1. cadmium(II) selenide (CdSe) (P6222): r²SCAN volume 26 Å³/atom [experiment: CdSe (P63mc): volume 28.05 Å³/atom (diffraction)]
2. Mg4Pt2InAl (P-6m2): PET-OMAD-S (machine-learned potential) volume 19 Å³/atom
3. AlGaSnI6 (R3), +0.5% uniaxial strain along [1-100]: r2SCAN+D3(BJ) volume 41 Å³/atom
4. hexagonal tungsten monocarbide (P-6m2), under biaxial strain of -3% in the (11-20) plane: HSE06 volume 10 Å³/atom [experiment: unstrained WC (P-6m2): volume 10.32 Å³/atom (diffraction)]
5. zinc-blende magnesium selenide: LDA volume 25 Å³/atom
6. PdNi3Si4 (Amm2), +1% biaxial strain in the (100) plane: GGA-PBEsol volume 12 Å³/atom
7. gupeiite (triiron silicide), uniaxial [110] strain of -1.2%: r2SCAN+rVV10 volume 11 Å³/atom [experiment: unstrained Fe3Si (Fm-3m): volume 11.24 Å³/atom (diffraction)]
8. PbTe (P63/mmc): GGA-PBEsol volume 34 Å³/atom [experiment: PbTe (Fm-3m): volume 33.36 Å³/atom (120 K, diffraction)]
9. wurtzite carborundum, uniaxial [0001] strain of -3%: SevenNet-0 (machine-learned potential) volume 10 Å³/atom [experiment: unstrained SiC (P63mc): volume 10.34 Å³/atom (diffraction)]
10. Ti4ZnInN2 (P-6m2), uniaxial [1-100] strain of -2%: PET-MAD-S 1.6 (machine-learned potential) volume 13 Å³/atom
11. LaYSbSe (P2/m): HSE06 volume 29 Å³/atom
12. LaYSc2Au4In4 (C2/m): vdW-DF2 volume 25 Å³/atom